| compound | space group | case | theory | remark | result | measured |
|---|---|---|---|---|---|---|
| Zr4NiCu | P4/mmm | - | r²SCAN | - | formation enthalpy -0.2 eV atom⁻¹ | - |
| Pb4Bi2O | I4/mmm | - | GGA-PBEsol | - | C33 100.5 GPa; C44 3.95 GPa; Poisson's ratio (Voigt–Reuss–Hill average) 0.380 | - |
| In4PAs3 | Pm | - | r2SCAN0 | - | calculated lowest direct bandgap 1.497 eV | - |
| CaWO4 | I41/a | - | ωB97X | - | calculated Eg 11.1 eV | - |
| CaGe4O9 | C2 | +0.5% isotropic strain within the (010) plane | r²SCAN | - | lowest ω_opt(Γ) (< 0 if imaginary) 100.9 1/cm; one-third of the trace of the high-frequency dielectric tensor 3.278; long-wavelength index of refraction (isotropic average) 1.810 | - |
| CsAlSeS | Ama2 | - | TPSSh | doubtful: it includes the strain energy of another functional's geometry | ΔE_mix vs. Ama2 CsAlS2 and Ama2 CsAlSe2 -5.566 meV atom⁻¹ | - |
| Ca3In2O6 | I4/mmm | - | HSE | without LO-TO splitting | highest-frequency Γ mode without LO–TO splitting 695 1/cm | - |
| B20 NiSi | P213 | -2% biaxial strain in the (001) plane | GGA-PBEsol | - | lowest ω_opt(Γ) (< 0 if imaginary) 91.84 1/cm | - |
| Ca2CuAuN | P4/mmm | - | GGA-PBEsol | - | cell volume per atom 18 Å3/atom | - |
| As4Se3 | R-3m | - | rVV10 | - | bulk elastic modulus 44 GPa | - |
| BaPt2Li4 | I4/mmm | - | HSE | doubtful: the cell is unstable against strain in DFT | C11 22.48 GPa; C12 77.93 GPa; C13 29.77 GPa; C33 125.6 GPa; C44 5.78 GPa | - |
| Y2NiZnSi2 | Pmm2 | at 7.5 GPa | PET-OMat-S (machine-learned potential) | doubtful: it relaxed to a cell whose proportions differ from the given one's by over 8% | lowest ω_opt(Γ) (< 0 if imaginary) 128.4 1/cm | - |
| MgCu2GeTeSe3 | Cm | - | PET-OMat-S+D3(BJ) (machine-learned potential) | - | formation enthalpy -0.4 eV atom⁻¹ | - |
| RuCo2Ag | P3m1 | - | LAK | - | magnetization M 1.3 μ_B/atom | - |
| SrScRu2Ge2 | P4mm | - | PBEsol+DMFT | - | largest local d moment surviving at long times in the paramagnet 0.049 Bohr magnetons; largest instantaneous d-electron local moment 1.443 Bohr magnetons; quasiparticle mass enhancement 1.054 | - |
| CuNiZn2 | P4/mmm | - | SOGGA | - | cell volume per atom 12 Å3/atom | - |
| NiAs-type SnCu | P63/mmc | - | r²SCAN | - | lattice parameter a 4.138 Å; unit cell dimension c 5.013 Å; ρ 8.141 g/cc; mean nearest-neighbour (NN) spacing 2.602 Å; shortest Sn nearest-neighbour distance 2.698 Å; maximum distance from Sn to its first-shell neighbors 2.698 Å | a = 4.19, c = 5.08 Å (NiAs type) |
| Ta2NbCN2 | Imm2 | - | SevenNet-0 (machine-learned potential) | without LO-TO splitting | highest-frequency Γ mode without LO–TO splitting 630 1/cm | - |
| BaLa2ZnSe5 | I4/mcm | - | r²SCAN | without LO-TO splitting | highest-frequency Γ mode without LO–TO splitting 254 1/cm | - |
| RbAuS2O8 | P-1 | - | GGA-PBEsol | - | cell volume per atom 15 Å3/atom | volume 14.54 Å³/atom (diffraction) |
| InAl3As4 | P-43m | - | GGA-PBEsol | - | calculated lowest direct bandgap 1.300 eV | - |
| InAl3Sb4 | Cm | - | GGA-PBEsol | without LO-TO splitting | highest-frequency Γ mode without LO–TO splitting 313 1/cm | - |
| Ta4WCr | P4/mmm | - | SevenNet-l3i5 (machine-learned potential) | - | cell volume per atom 17 Å3/atom | - |
| AgZnGa6 | P4/mmm | on the lattice of MgZnGa6 | PET-OMat-S (machine-learned potential) | without LO-TO splitting | highest-frequency Γ mode without LO–TO splitting 127 1/cm | - |
| Ca3MgO4 | Cmmm | +1.6% strain applied along the [001] axis | DD-RSH-CAM | - | calculated Eg 7.3 eV | - |
| wurtzite ZnO | - | -0.75% isotropic strain within the (10-10) plane | Tersoff (force field) | - | strain energy per atom 0.791 meV atom⁻¹; direction-averaged in-plane stress σip (positive for tension) -1.413 GPa | - |
| Pd2InAl | P4/mmm | - | SevenNet-l3i5 (machine-learned potential) | - | lowest ω_opt(Γ) (< 0 if imaginary) 67.50 1/cm | - |
| YBiO2S | P3m1 | - | MACE-MPA-0+D3(BJ) (machine-learned potential) | - | GH 54.38 GPa; polycrystalline Young's modulus (Hill) 141.0 GPa; C11 172.3 GPa; C12 84.71 GPa; C13 87.08 GPa; C33 175.2 GPa | - |
| beta-PbO | - | -0.5% isotropic strain within the (100) plane | r2SCAN+rVV10 | - | lattice parameter a 5.947 Å; unit cell dimension b 5.481 Å; unit cell dimension c 4.683 Å; ρ 9.713 g/cc; mean nearest-neighbour (NN) spacing 2.227 Å; shortest O nearest-neighbour distance 2.227 Å | PbO (Pbcm): a = 5.893, b = 5.49, c = 4.753 Å (diffraction, on the paper's own axes); unstrained PbO (massicot, Pbcm): density 9.641 g/cm³ (300 K, X-ray cell volume) |
| Ba4ZnAl | P4/mmm | - | r²SCAN | - | formation enthalpy -0.1 eV atom⁻¹ | - |
| In2B3As4Sb | Cm | - | r²SCAN | - | ⟨dNN⟩ (B site, 4-fold coordination) 2.178 Å | - |
| YVS4 | I41/amd | - | GGA-PBEsol | without LO-TO splitting | highest-frequency Γ mode without LO–TO splitting 515 1/cm | - |